DFT results

| Compound | Symmetry | Case | Functional | Result | observed |
|---|---|---|---|---|---|
| TiVC2 | P4/mmm, tetragonal | - | GGA-PBEsol | elastic constant C13 123.1 GPa; elastic constant C33 650.8 GPa; elastic constant C44 197.1 GPa; Drude plasma energy (mean over directions) 5.078 eV; Drude plasma energy (in the basal plane) 4.783 eV; Drude plasma energy (along c) 5.622 eV | - |
| YGaN2 | P-4m2, tetragonal | - | GGA-PBEsol | elastic constant C13 120.2 GPa; elastic constant C33 171.9 GPa; elastic constant C44 26.47 GPa; Poisson's ratio (Hill average) 0.391; longitudinal speed of sound in a polycrystal 5.817 km/s; transverse speed of sound in a polycrystal 2.463 km/s | - |
| AlIrAgCu | P3m1, trigonal | - | GGA-PBEsol | elastic constant C13 106.3 GPa; elastic constant C33 296.2 GPa; elastic constant C44 52.95 GPa; Drude plasma energy (mean over directions) 6.194 eV; Drude plasma energy (in the basal plane) 6.371 eV; Drude plasma energy (along c) 5.825 eV | - |
| Na (sodium) | P63/mmc, hexagonal | - | GGA-PBEsol | elastic constant C13 3.26 GPa; elastic constant C33 15.93 GPa; elastic constant C44 2.25 GPa; Drude plasma energy (mean over directions) 6.024 eV; Drude plasma energy (in the basal plane) 6.028 eV; Drude plasma energy (along c) 6.017 eV | Na (Im-3m): plasma energy 5.7 eV (Drude fit to optical data), plasma energy 5.7 eV (by fitting optical data) |
| ordered Ta0.5Nb0.5C | P-3m1, trigonal | - | GGA-PBEsol | elastic constant C13 192.8 GPa; elastic constant C33 654.4 GPa; elastic constant C44 140.2 GPa; Drude plasma energy (mean over directions) 4.731 eV; Drude plasma energy (in the basal plane) 4.348 eV; Drude plasma energy (along c) 5.414 eV | - |
| ordered Hf0.5Zr0.5VN2 | P4/mmm, tetragonal | - | GGA-PBEsol | elastic constant C13 88.10 GPa; elastic constant C33 573.3 GPa; elastic constant C44 123.3 GPa; largest spin moment on one atom 0.726 μB; Poisson's ratio (Hill average) 0.242; longitudinal speed of sound in a polycrystal 7.383 km/s | - |
| TiNbCN | P4/mmm, tetragonal | - | GGA-PBEsol | elastic constant C13 126.5 GPa; elastic constant C33 681.9 GPa; elastic constant C44 168.9 GPa; Drude plasma energy (mean over directions) 7.409 eV; Drude plasma energy (in the basal plane) 7.359 eV; Drude plasma energy (along c) 7.509 eV | - |
| In2AlPAs2 | I-4m2, tetragonal | - | GGA-PBEsol | elastic constant C13 50.28 GPa; elastic constant C33 92.22 GPa; elastic constant C44 42.71 GPa; Poisson's ratio (Hill average) 0.285; Vickers hardness (empirical estimate) 4.901 GPa; longitudinal speed of sound in a polycrystal 4.756 km/s | - |
| PdIn | Pm-3m, cubic | - | GGA-PBEsol | elastic constant C13 126.9 GPa; elastic constant C33 157.5 GPa; elastic constant C44 56.60 GPa; Drude plasma energy (in the basal plane) 7.778 eV; Drude plasma energy (along c) 7.771 eV; resistivity times mean free path, ρλ (in the basal plane) 8.872 10⁻¹⁶ Ω m² | - |
| LaLuO3 (lanthanum lutetium oxide) | P-6m2, hexagonal | - | GGA-PBEsol | elastic constant C13 53.06 GPa; elastic constant C33 334.3 GPa; elastic constant C44 31.92 GPa; Poisson's ratio (Hill average) 0.340; longitudinal speed of sound in a polycrystal 5.152 km/s; transverse speed of sound in a polycrystal 2.534 km/s | - |
| WGeTi | I4mm, tetragonal | - | GGA-PBEsol | elastic constant C13 123.1 GPa; elastic constant C33 375.8 GPa; elastic constant C44 99.64 GPa; Drude plasma energy (mean over directions) 3.345 eV; Drude plasma energy (in the basal plane) 3.058 eV; Drude plasma energy (along c) 3.855 eV | - |
| TiNbN | P3m1 | - | GGA-PBEsol | elastic constant C13 125.7 GPa; elastic constant C33 428.4 GPa; elastic constant C44 92.89 GPa; Drude plasma energy (mean over directions) 2.393 eV; Drude plasma energy (in the basal plane) 2.216 eV; Drude plasma energy (along c) 2.713 eV | - |
| TiWN | P3m1, trigonal | - | GGA-PBEsol | elastic constant C13 191.7 GPa; elastic constant C33 467.8 GPa; elastic constant C44 126.5 GPa; Drude plasma energy (mean over directions) 5.435 eV; Drude plasma energy (in the basal plane) 5.293 eV; Drude plasma energy (along c) 5.710 eV | - |
| HfNbCSi | P4/mmm, tetragonal | - | GGA-PBEsol | elastic constant C13 62.22 GPa; elastic constant C33 465.2 GPa; elastic constant C44 71.61 GPa; Poisson's ratio (Hill average) 0.256; longitudinal speed of sound in a polycrystal 6.044 km/s; transverse speed of sound in a polycrystal 3.462 km/s | - |
| InBPSb | R3m | - | r2SCAN+rVV10 | elastic constant C13 36.96 GPa; elastic constant C33 193.7 GPa; elastic constant C44 38.69 GPa; Poisson's ratio (Hill average) 0.246; Vickers hardness (empirical estimate) 7.377 GPa; longitudinal speed of sound in a polycrystal 5.221 km/s | - |
| TiMo2 | I4/mmm, tetragonal | - | r²SCAN | elastic constant C13 120.6 GPa; elastic constant C33 333.9 GPa; elastic constant C44 68.19 GPa; Drude plasma energy (mean over directions) 6.146 eV; Drude plasma energy (in the basal plane) 6.853 eV; Drude plasma energy (along c) 4.405 eV | - |
| TiAgAl2 | I-4m2 | - | GGA-PBEsol | elastic constant C13 81.91 GPa; elastic constant C33 166.5 GPa; elastic constant C44 51.50 GPa; Drude plasma energy (mean over directions) 4.626 eV; Drude plasma energy (in the basal plane) 4.198 eV; Drude plasma energy (along c) 5.381 eV | - |
| TiMoN2 | P-6m2 | - | GGA-PBEsol | elastic constant C13 194.4 GPa; elastic constant C33 600.7 GPa; elastic constant C44 153.2 GPa; Drude plasma energy (mean over directions) 3.857 eV; Drude plasma energy (in the basal plane) 4.135 eV; Drude plasma energy (along c) 3.230 eV | - |
| IrPtAl2 | P4/mmm, tetragonal | - | GGA-PBEsol | elastic constant C13 182.3 GPa; elastic constant C33 271.9 GPa; elastic constant C44 97.70 GPa; Drude plasma energy (mean over directions) 6.389 eV; Drude plasma energy (in the basal plane) 5.153 eV; Drude plasma energy (along c) 8.328 eV | - |
| Ta2RhCu | I4/mmm, tetragonal | - | GGA-PBEsol | elastic constant C13 176.8 GPa; elastic constant C33 343.1 GPa; elastic constant C44 116.4 GPa; Drude plasma energy (mean over directions) 6.101 eV; Drude plasma energy (in the basal plane) 6.114 eV; Drude plasma energy (along c) 6.075 eV | - |
| hexagonal lithium phosphide | P63/mmc, hexagonal | - | GGA-PBEsol | elastic constant C13 3.59 GPa; elastic constant C33 107.2 GPa; elastic constant C44 25.67 GPa; Poisson's ratio (Hill average) 0.164; longitudinal speed of sound in a polycrystal 7.692 km/s; transverse speed of sound in a polycrystal 4.876 km/s | - |
| MgZn2O3 | I-4m2 | +3% uniaxial strain along [001] | GGA-PBEsol | elastic constant C13 119.6 GPa; elastic constant C33 171.3 GPa; elastic constant C44 66.17 GPa; energy relative to the unstrained cell 1.707 meV/atom; uniaxial stress, positive in tension 1.800 GPa; Poisson's ratio (Hill average) 0.362 | - |
| ZrVN2 | R-3m | - | GGA-PBEsol | elastic constant C13 208.6 GPa; elastic constant C33 468.5 GPa; elastic constant C44 208.9 GPa; Poisson's ratio (Hill average) 0.260; longitudinal speed of sound in a polycrystal 8.540 km/s; transverse speed of sound in a polycrystal 4.862 km/s | - |
| TiTaN2 | P-3m1, trigonal | - | GGA-PBEsol | elastic constant C13 181.6 GPa; elastic constant C33 709.1 GPa; elastic constant C44 216.4 GPa; Drude plasma energy (mean over directions) 4.982 eV; Drude plasma energy (in the basal plane) 5.426 eV; Drude plasma energy (along c) 3.949 eV | - |